Calculated properties

| Crystal | Space group | Case | Method | Remark | Result | measured |
|---|---|---|---|---|---|---|
| perovskite CaCrO3 | - | (001)-oriented surface, 10.5 Å film | PBEsol | not the ground state | surface energy 1.11 J/m² | - |
| Ba2WO5 | Pnma | Ca-for-Ba substitution (Ca_Ba) (site 1 of 2), 1 in 8 | HSE06 | - | calculated width of the largest electronic gap close to EF 4.168 eV; calculated energy gap between occupied and unoccupied states 4.168 eV | undoped Ba2WO5 (Pnma): band gap = 3.9 eV (powder, UV-vis diffuse reflectance) |
| Zr2Sn | P4/nmm | (100)-oriented surface, 8.1 Å film | MACE-MPA-0 (machine-learned potential) | - | surface energy 1.42 J/m² | - |
| HfTe5 | Cmcm | - | r2SCAN+rVV10 | - | a-axis lattice constant 4.001 Å; unit-cell parameter b 14.73 Å; c-axis lattice parameter 13.66 Å | a = 3.964, b = 14.443, c = 13.684 Å (10 K, powder diffraction, on the paper's own axes) |
| BaSrZr2O6 | Imm2 | - | r2SCAN+rVV10 | doubtful | harmonic mean of the directional hole effective masses 2.426 m_e | - |
| Ti2CuAl | P3m1 | neutral Al monovacancy (V_Al) (next to 6 Al, 3 Cu and 3 Ti), 32-atom cell | PBEsol | - | mean density of states in a window of roughly ±0.4 eV centred on EF 0.996 states/eV per atom | - |
| BaTiO3 | P2_1/m | (001)-oriented surface, 6.3 Å film | PBEsol | - | calculated band gap Eg 3.78 eV | bulk BaTiO3 (perovskite, P4mm): band gap = 3.3 eV (approximate) |
| AcFBrI | R3m | - | HSEsol | doubtful | harmonic mean of the directional hole effective masses 0.913 m_e | - |
| PdNi2B | Cmcm | - | PBEsol | - | mean density of states in a window of roughly ±0.4 eV centred on EF 0.731 states/eV per atom; shear modulus (VRH average) 63.18 GPa; modulus of elasticity (Hill average) 174.1 GPa; maximum phonon frequency at Γ (simulation cell) 556.1 cm⁻¹; Voigt-Reuss-Hill Poisson ratio ν_VRH 0.378; longitudinal wave speed cL in a polycrystal 5.785 km/s | - |
| ScBi4SbTe9 | Cm | nanosheet, 1 layer | LDA | doubtful | ionization potential 5.47 eV | - |
| Mn5FeNi4 | P4/m | - | r2SCAN+rVV10 | - | mean density of states in a window of roughly ±0.4 eV centred on EF 0.390 states/eV per atom; spin polarisation in the vicinity of the Fermi level -20.11 %; maximum local spin moment 3.768 μB | - |
| Mg2HfO4 | I4_1/amd | neutral antisite Mg on the Hf sublattice (Mg_Hf), 28-atom cell, from the pure elements | SCAN | doubtful: it includes the strain energy of another functional's geometry | E_f 8.12 eV | - |
| NbTi5C6 | P2/m | O-for-C substitution (O_C) (site 2 of 4), 1 in 24 | PBEsol | - | mean density of states in a window of roughly ±0.4 eV centred on EF 0.243 states/eV per atom | - |
| CsAg3F6 | P1 | neutral Ag monovacancy (V_Ag) (site 2 of 3), 30-atom cell, from the pure elements | N12 | doubtful: it includes the strain energy of another functional's geometry | E_f 0.65 eV | - |
| Pd2NiSn4 | R-3m | (11-20)-oriented surface, 10.5 Å film | r2SCAN | - | surface energy 0.93 J/m² | - |
| TlAt | Fm-3m | (001) surface, 3.5 Å film | HLE17 | - | ionization potential 6.25 eV | - |
| VCr | Fd-3m | (111)-oriented surface, 13.3 Å film | HSE06 | - | calculated band gap Eg 0.00 eV | - |
| Ba2TiSe4 | I4/mmm | (100)-oriented surface, 9.8 Å film | HSE06 | - | conduction band minimum below the vacuum level 3.74 eV | - |
| VTlF2 | - | (11-20) surface slab, about 10 Å thick (on the ordered crystal's own axes), with Al for the outermost Tl | PBEsol | - | maximum local spin moment 2.330 μB | - |
| Pt5Se6Te4 | P-3m1 | Nb-for-Pt substitution (Nb_Pt) (next to 3 Se and 3 Te), 1 in 20 | r2SCAN+SOC | doubtful: it includes the strain energy of another functional's geometry | substitutional energy -0.18 eV | - |
| KGdPdO3 | C2/m | - | HSE06 | - | calculated band gap Eg 2.48 eV | - |
| Ba3Sr3TiO8 | C2/m | - | HSE06 | - | E_f -2.81 eV per atom | - |
| TaMnRuGa | F-43m | - | r2SCAN-L | - | magnetic moment 0.23 μ_B/atom | - |
| VCo8 | I4/mmm | (110)-oriented surface, 5.2 Å film | PBEsol | doubtful | mean density of states in a window of roughly ±0.2 eV centred on EF 1.573 states/eV per atom; spin polarisation in the vicinity of the Fermi level -70.82 %; maximum local spin moment 1.623 μB | - |
| Pb2MgGeSe2S2 | C2 | - | LDA | doubtful: it includes the strain energy of another functional's geometry | E_f -0.65 eV per atom | - |
| Hf2ScPdCu2Zn3 | Amm2 | - | MS-PBEl | doubtful: it includes the strain energy of another functional's geometry | E_f -0.38 eV per atom | - |
| IrRh2Pt | R-3m | - | vdW-DF-cx | doubtful: it includes the strain energy of another functional's geometry | E_f -0.02 eV per atom | - |
| PbTiAlSnO6 | Pm | - | MACE-MPA-0 (machine-learned potential) | doubtful: it relaxed to a cell whose proportions differ from the given one's by over 8% | polycrystalline shear wave velocity 2.544 km/s; Debye temperature from elastic constants 356.8 K | - |
| Bi2MnNiO6 | P2_1/c | - | r2SCAN | - | maximum local spin moment 2.749 μB | - |
| Pd2Si | P31m | Mn-for-Pd substitution (Mn_Pd) (11-fold site), 1 in 18 | r2SCAN+rVV10 | - | mean density of states in a window of roughly ±0.4 eV centred on EF 0.197 states/eV per atom; spin polarisation in the vicinity of the Fermi level -20.24 %; net spin magnetisation per cell 4.135 μB; maximum local spin moment 4.080 μB | - |
| Ti3Hf2C2N3 | R-3m | Sn-for-Hf substitution (Sn_Hf), 1 in 8 | r2SCAN | - | a-axis lattice constant 3.119 Å; c-axis lattice parameter 38.12 Å; average nearest-neighbor distance at the 6-coordinate dopant site 2.261 Å; change in average atomic volume 0.421 % | - |
| rhombohedral BiAlO3 | R3c | Pt substituting for Bi, 1 in 8 | optB86b-vdW | - | net spin magnetisation per cell 0.999 μB; maximum local spin moment 0.552 μB | - |